Computed values

Formula	Symmetry	System	Theory	Remark	Mean atomic volume [Å³ per atom]	measured
CsScBr2Cl	P4/mmm	+1.5% biaxial strain in the (110) plane	PBEsol	-	29.5	-
MnNi3	Pm-3m, cubic	under biaxial strain of -0.8% in the (110) plane	MEAM (force field)	-	11.2	unstrained MnNi3 (Pm-3m): volume 11.60 Å³/atom (diffraction)
In4Ga2As3Sb3	Amm2	at 3 GPa	PBEsol	-	22.7	-
ordered Si0.5Sn0.5	I-4m2, tetragonal	-	PBEsol	-	21.0	-
TiNi	P4/nmm, tetragonal	at 7.5 GPa	EAM (force field)	doubtful: it relaxed to a cell whose proportions differ from the given one's by over 8%	13.5	TiNi (P21/m) at ambient pressure: volume 13.68 Å³/atom (diffraction)
AuTe2I	Pmma, orthorhombic	under biaxial strain of +2.4% in the (001) plane	SCAN	-	32.0	unstrained AuTe2I (Pmma): volume 30.24 Å³/atom (diffraction)
Hf2Sn2SeS7	P1, triclinic	under biaxial strain of +1% in the (001) plane	PBEsol	-	20.4	-
SiZrO4	P-4m2, tetragonal	-	MACE-MPA-0 (machine-learned potential)	-	10.6	SiZrO4 (I41/amd): volume 10.90 Å³/atom (diffraction)
BaYLi2O5	P4/mmm, tetragonal	-	PBE	-	12.4	-
ScN	P63/mmc	-	vdW-DF-cx	-	13.3	ScN (Fm-3m): volume 11.46 Å³/atom (diffraction)
ZrVMn	Imma	+1.5% uniaxial strain along [010]	PBE	-	15.5	-
AuCuCd2Si2	F222, orthorhombic	-	vdW-DF	-	19.4	-